Computed values

When SrGeP2O8 (C2/m, #12) is calculated with DFT-HSE06, the lattice constant a is 7.916 Å, the lattice constant b is 5.083 Å and the lattice constant c is 7.381 Å.

When sulfur incorporated on the carbon sublattice in AlTaTiC (P-6m2, #187) (1 in 8) is calculated with DFT-r2SCAN, the lattice constant a is 3.084 Å, the lattice constant c is 13.89 Å, the mean distance from the doped site to its 6 nearest neighbours is 2.294 Å and the change in volume per atom is 2.101 %.

We ran DFT-r2SCAN on BiZn2Y5 (I4/mcm, #140) and found that its lattice constant a is 8.143 Å and its lattice constant c is 12.95 Å.

When chlorine incorporated on the nitrogen sublattice (site 3 of 3) in Y2C3N6 (C2/m, #12) (2.78% Cl) is calculated with DFT-HSE06, the lattice constant a is 14.38 Å, the lattice constant b is 3.852 Å, the lattice constant c is 5.225 Å, the mean distance from the doped site to its nearest neighbour is 2.552 Å and the change in volume per atom is 2.582 %.

We ran DFT-r2SCAN on Ni3BaP2 (C2/m, #12) and found that its lattice constant a is 14.40 Å, its lattice constant b is 3.744 Å, its lattice constant c is 7.940 Å, its density is 6.306 g/cm³, its mean distance to the nearest neighbour is 2.367 Å and its β of the conventional cell is 112.5 °.

We ran DFT-PBEsol on titanium incorporated on the neptunium sublattice in NpSi3 (P4/mmm, #123) (1 in 8) and found that its lattice constant a is 3.957 Å, its lattice constant c is 3.903 Å, its mean distance from the doped site to its 12 nearest neighbours is 2.738 Å and its change in volume per atom is -1.622 %.

When phosphorus incorporated on the oxygen sublattice (site 2 of 4) in Al2CaO4 (P21/m, #11) (3.12% P) is calculated with DFT-r2SCAN, the lattice constant a is 5.572 Å, the lattice constant b is 3.847 Å, the lattice constant c is 7.158 Å, the mean distance from the doped site to its 4 nearest neighbours is 2.235 Å and the change in volume per atom is 3.961 %.

When hafnium incorporated on the plutonium sublattice in PuH3 (P-3m1, #164) (1 in 12) is calculated with DFT-PBEsol, the lattice constant a is 3.621 Å, the lattice constant c is 6.473 Å, the mean distance from the doped site to its 11 nearest neighbours is 2.116 Å and the change in volume per atom is -2.729 %.

We ran DFT-HSE06 on Fr2AsOF5 (I4mm, #107) and found that its lattice constant a is 6.449 Å, its lattice constant c is 9.791 Å, its density is 5.154 g/cm³, its mean distance to the nearest neighbour is 2.100 Å and its shortest distance between two atoms is 1.655 Å.

We ran DFT-r2SCAN on Ba2MnPt3Sn4 (P-4m2) and found that its lattice constant a is 4.726 Å and its lattice constant c is 11.00 Å.

When zinc incorporated on the gold sublattice in InAuPd2 (P4/mmm, #123) (1 in 8) is calculated with DFT-r2SCAN, the lattice constant a is 4.147 Å, the lattice constant c is 3.837 Å, the mean distance from the doped site to its 12 nearest neighbours is 2.821 Å and the change in volume per atom is -0.693 %.

We ran DFT-r2SCAN on germanium incorporated on the antimony sublattice in CuSbAs2 (I-42d, #122) (1 in 8) and found that its lattice constant a is 5.728 Å, its lattice constant c is 11.59 Å, its mean distance from the doped site to its 4 nearest neighbours is 2.480 Å and its change in volume per atom is -1.809 %.

When aluminum incorporated on the indium sublattice in GaIn4P5 (I-4, #82) (25% Al) is calculated with DFT-HSE06, the lattice constant a is 9.043 Å, the lattice constant c is 5.727 Å, the mean distance from the doped site to its 4 nearest neighbours is 2.379 Å and the change in volume per atom is -4.547 %.

When trigonal silver fulminate (AgNCO) (R-3) is calculated with DFT-PBEsol, the lattice constant a is 15.64 Å and the lattice constant c is 5.676 Å. As measured, it has a = 15.39, c = 5.713 Å (diffraction).

We ran DFT-HSE06 on tin incorporated on the silicon sublattice in Mg2SiO4 (P-3m1, #164) (12.5% Sn) and found that its lattice constant a is 5.963 Å, its lattice constant c is 4.834 Å, its mean distance from the doped site to its 4 nearest neighbours is 1.943 Å and its change in volume per atom is 1.806 %.

When aluminum incorporated on the gallium sublattice (site 3 of 4) in Ga4In4P3As5 (P3m1, #156) (1 in 12) is calculated with DFT-r2SCAN, the lattice constant a is 4.092 Å, the lattice constant c is 27.12 Å, the mean distance from the doped site to its 4 nearest neighbours is 2.480 Å and the change in volume per atom is 0.004 %.

We ran DFT-r2SCAN on titanium incorporated on the tantalum sublattice in AlTa4Si (I422, #97) (1 in 16) and found that its lattice constant a is 6.249 Å, its lattice constant c is 5.064 Å, its mean distance from the doped site to its 15 nearest neighbours is 3.040 Å and its change in volume per atom is -0.202 %.

When HfNbN2 (P-6m2) is calculated with DFT-r2SCAN, the lattice constant a is 3.054 Å and the lattice constant c is 16.52 Å.

When silicon incorporated on the phosphorus sublattice (site 4 of 8) in TlP5 (Pmc21, #26) (1 in 20) is calculated with DFT-r2SCAN, the lattice constant a is 6.485 Å, the lattice constant b is 7.093 Å, the lattice constant c is 12.41 Å, the mean distance from the doped site to its 2 nearest neighbours is 2.331 Å and the change in volume per atom is -0.172 %.

When MgCdHg2S4 (P-4m2) is calculated with DFT-HSE06, the lattice constant a is 4.152 Å, the density is 5.528 g/cm³, the mean distance to the nearest neighbour is 2.518 Å, the mean distance from Cd to its 4 nearest neighbours is 2.548 Å and the mean distance from Hg to its 4 nearest neighbours is 2.564 Å.

We ran DFT-r2SCAN on Pb2AsI (R3m, #160) and found that its lattice constant a is 4.376 Å and its lattice constant c is 24.55 Å.

We ran r2SCAN+D3(BJ) on chlorine incorporated on the tellurium sublattice (site 1 of 5) in ZrHf3Se3Te5 (P3m1, #156) (1 in 20) and found that its lattice constant a is 3.880 Å, its lattice constant c is 26.30 Å, its mean distance from the doped site to its 3 nearest neighbours is 2.710 Å and its change in volume per atom is -0.760 %.

When Sn2CuRhBa (F222, #22) is calculated with DFT-r2SCAN, the lattice constant a is 6.595 Å, the lattice constant b is 6.602 Å, the lattice constant c is 11.23 Å, the density is 7.351 g/cm³, the mean distance to the nearest neighbour is 2.828 Å and the mean distance from Cu to its 4 nearest neighbours is 2.622 Å.

When BiAcK2Se4 (P2/m, #10) is calculated with DFT-r2SCAN, the lattice constant a is 7.660 Å, the lattice constant b is 4.440 Å and the lattice constant c is 8.096 Å.

When CdSc2Se4 (I41/amd, #141) is calculated with DFT-PBEsol, the lattice constant a is 7.904 Å and the lattice constant c is 11.15 Å.

When Ca substituting for Nb in Nb2O5 (C2/m) (1 in 8) is calculated with DFT-HSE06, the lattice constant a is 9.560 Å, the lattice constant b is 6.555 Å, the lattice constant c is 7.000 Å, the mean distance from the doped site to its 5 nearest neighbours is 2.269 Å and the change in volume per atom is 19.71 %.

We ran DFT-r2SCAN on germanium incorporated on the aluminum sublattice (site 2 of 2) in Al4Ga3N7 (C2/m, #12) (1 in 16) and found that its lattice constant a is 9.256 Å, its lattice constant b is 4.136 Å, its lattice constant c is 6.542 Å, its mean distance from the doped site to its 6 nearest neighbours is 2.083 Å and its change in volume per atom is 1.284 %.

We ran DFT-r2SCAN on Ti substituting for W (site 1 of 2) in W4MoC5 (P-6m2) (1 in 16) and found that its lattice constant a is 2.914 Å, its lattice constant c is 14.14 Å, its mean distance from the doped site to its 6 nearest neighbours is 2.222 Å and its change in volume per atom is 0.036 %.

We ran DFT-PBEsol on Ni substituting for Co (site 4 of 4) in RhCo3 (R-3m) (16.7% Ni) and found that its lattice constant a is 2.547 Å, its lattice constant c is 48.81 Å, its mean distance from the doped site to its 12 nearest neighbours is 2.564 Å and its change in volume per atom is -0.127 %.

When chlorine incorporated on the oxygen sublattice in RuSrBa2O6 (R-3, #148) (1 in 24) is calculated with DFT-r2SCAN (remark: not the ground state), the lattice constant a is 6.173 Å, the lattice constant c is 14.75 Å, the mean distance from the doped site to its nearest neighbour is 2.451 Å and the change in volume per atom is 3.168 %.

When CoRhRu (P3m1, #156) is calculated with DFT-PBEsol, the lattice constant a is 2.624 Å and the lattice constant c is 6.306 Å.

When phosphorus incorporated on the oxygen sublattice (site 2 of 2) in YK3B2O6 (Pnnm, #58) (1 in 24) is calculated with DFT-r2SCAN, the lattice constant a is 6.934 Å, the lattice constant b is 9.381 Å, the lattice constant c is 5.582 Å, the mean distance from the doped site to its nearest neighbour is 1.887 Å and the change in volume per atom is 2.944 %.